compound, space group, case, method, remark, "theoretical direct gap Eg,dir [eV]", observed
Hf2GeSiO8, I-4, +1.5% biaxial strain in the (110) plane, DFT-PBE, -, 4.465, -
Si2GeO6, C2, +0.5% uniaxial deformation along [010], DFT-PBE, -, 4.859, -
Ba2In2O5 (barium indate), Ima2, -, DFT-PBEsol, -, 0.842, "optical gap = 2.94 eV (at an unstated temperature, by diffuse reflectance spectroscopy, on a polycrystal)"
SiGe, R-3m, +1% biaxial strain in the (0001) plane, GW (G0W0 from PBEsol), -, 1.154, -
SnSi7Ge8, Cm, -1.2% equibiaxial strain in (100), DFT (LDA), -, 0.462, -
SiO2, Fd-3m, +1.2% uniaxial strain along [001], HSE06@PBE, -, 7.199, "unstrained SiO2 (P42/mnm): optical gap = 8.75 eV (single crystal, 290 K, optical absorption threshold)"
Mg2ZnO3, Immm, -, GW (G0W0 from PBE), -, 5.528, -
Cs4BaBr6, R-3c, -, HSE06@PBE, -, 5.376, -
Ca2ZrTiO6, Fm-3m, lattice fixed to that of Sr2ZrTiO6, DFT-PBE, -, 2.366, -
HfPtS4, C2/m, -, DFT-r2SCAN, -, 1.086, -
SnSiGe2, I-42d, -3% equibiaxial strain in (001), DFT-PBEsol, -, 0.590, -
ZnWO4 (zinc tungstate), C2/c, -, DFT-r2SCAN, -, 3.703, -
beta-silver bismuth selenide, -, -, WC, doubtful: the gap is so narrow that the bands may be crossed or inverted, 0.735, -
Sc3InGaN5, I4mm, "+1% strain along [001], no Poisson relaxation", DFT-r2SCAN, -, 0.896, -
Rb2GeSe3, C2/m, -2.4% uniaxial strain along [001], PBE0@PBE, -, 3.252, -
SnZnO2, P4mm, at 3 GPa, HSEsol, -, 2.341, -
HfSe2, P42/nmc, at 0.5 GPa, DFT-HSE06, -, 0.913, "HfSe2 (1T, P-3m1) at ambient pressure: smallest direct gap = 2.02 eV (reflectivity)"
InTe (indium monotelluride), -, "2D sheet, lattice fixed to that of InSe", SCAN, -, 2.049, -
Cd2ZnTe3, I-4m2, -3% uniaxial deformation along [001], HSE06@PBE, -, 1.603, -
MgCd3Se2Te2, P3m1, -, DFT-HSE06, -, 1.250, -
chalcopyrite AgGaS2, I-42d, started as Cc, PBE+D3, -, 0.991, band gap = 2.55 eV (chalcopyrite)
cubic potassium hexabromostannate, -, -0.8% equibiaxial strain in (001), PBE0@PBE, -, 2.930, -
Mg3Cd4SeTe6, Cm, "+2% equibiaxial strain in (001), other strain components zero", HSE06@PBE, -, 1.895, -
Na6NAs, P-6m2, -, PBE0, -, 0.409, -